Computed values

Crystal  Symmetry  lab value  Theory  Result
YCoP  P6<sub>3</sub>/mmc  -  DFT (r2SCAN)  saturation magnetisation μ_0M_s 0.12 T; Fermi-level spin polarization -24 %
TaNbNi<sub>14</sub>  P4/mmm  -  DFT (r2SCAN)  saturation magnetisation μ_0M_s 0.31 T; Fermi-level spin polarization -81 %
MnCo3B4  Pm  Co0.75Mn0.25B (alloy, Pnma): saturation moment per atom 0.2646 μB (VSM)  DFT (r2SCAN)  saturation magnetisation μ_0M_s 0.42 T; Fermi-level spin polarization -64 %
AgNi<sub>2</sub>TeO<sub>6</sub>  P1  -  r2SCAN+U  saturation magnetisation μ_0M_s 0.10 T
Eu<sub>2</sub>ZnSi<sub>2</sub>O<sub>7</sub>  P-42<sub>1</sub>m  -  DFT (r2SCAN)  saturation magnetisation μ_0M_s 0.99 T; Fermi-level spin polarization 97 %
Ni<sub>5</sub>Pd<sub>3</sub>  P4/mmm  -  DFT (r2SCAN)  saturation magnetisation μ_0M_s 0.53 T; Fermi-level spin polarization -69 %
C<sub>12</sub>H<sub>16</sub>Br<sub>2</sub>CuN<sub>8</sub>  C2/c  -  r2SCAN+rVV10  saturation magnetisation μ_0M_s 0.029 T
Gd<sub>5</sub>CoSb<sub>2</sub>  Pnma  -  r2SCAN+rVV10  saturation magnetisation μ_0M_s 2.10 T; Fermi-level spin polarization -16 %
V9O17  P-1  -  r2SCAN+U  saturation magnetisation μ_0M_s 0.49 T
Ba<sub>3</sub>Sr<sub>2</sub>In<sub>2</sub>  R-3m  -  DFT (r2SCAN)  saturation magnetisation μ_0M_s 0.007 T; Fermi-level spin polarization 51 %
Re3Fe2  P4132  -  DFT (r2SCAN)  saturation magnetisation μ_0M_s 0.67 T; Fermi-level spin polarization -16 %
LiTlPuCl<sub>5</sub>  C2/c  -  r2SCAN+U  saturation magnetisation μ_0M_s 0.24 T
TaMo2Cr  F-43m  -  DFT (r2SCAN)  saturation magnetisation μ_0M_s 0.038 T; Fermi-level spin polarization 5 %
Zr<sub>9</sub>Zn<sub>4</sub>O<sub>3</sub>  P6<sub>3</sub>/mmc  -  DFT (r2SCAN)  saturation magnetisation μ_0M_s 0.070 T; Fermi-level spin polarization -15 %
Sc3ZrCu4  P4/mmm  -  DFT (r2SCAN)  saturation magnetisation μ_0M_s 0.061 T; Fermi-level spin polarization 7 %
Li2CdUS4  P2/m  -  DFT (r2SCAN)  saturation magnetisation μ_0M_s 0.15 T
TaMnNi<sub>2</sub>  P4/mmm  -  DFT (r2SCAN)  saturation magnetisation μ_0M_s 0.44 T; Fermi-level spin polarization -91 %
Y<sub>2</sub>Co<sub>3</sub>Ru<sub>3</sub>B<sub>4</sub>  P2/m  -  DFT (r2SCAN)  saturation magnetisation μ_0M_s 0.080 T; Fermi-level spin polarization -7 %
KCdPuBr<sub>6</sub>  P-31c  -  r2SCAN+U  saturation magnetisation μ_0M_s 0.18 T
K<sub>3</sub>Ce(PO<sub>4</sub>)<sub>2</sub>  P2<sub>1</sub>/m  -  r2SCAN+U  saturation magnetisation μ_0M_s 0.057 T
EuBS<sub>3</sub>O<sub>12</sub>  C2/c  -  DFT (r2SCAN)  saturation magnetisation μ_0M_s 0.32 T
CeNiScSe<sub>3</sub>  Cmcm  -  DFT (r2SCAN)  saturation magnetisation μ_0M_s 0.093 T; Fermi-level spin polarization 64 %
NaLi<sub>2</sub>NpCl<sub>6</sub>  R3  -  r2SCAN+U  saturation magnetisation μ_0M_s 0.20 T
Fe<sub>6</sub>NiGaN<sub>2</sub>  Fm-3m  -  DFT (r2SCAN)  saturation magnetisation μ_0M_s 1.66 T; Fermi-level spin polarization -82 %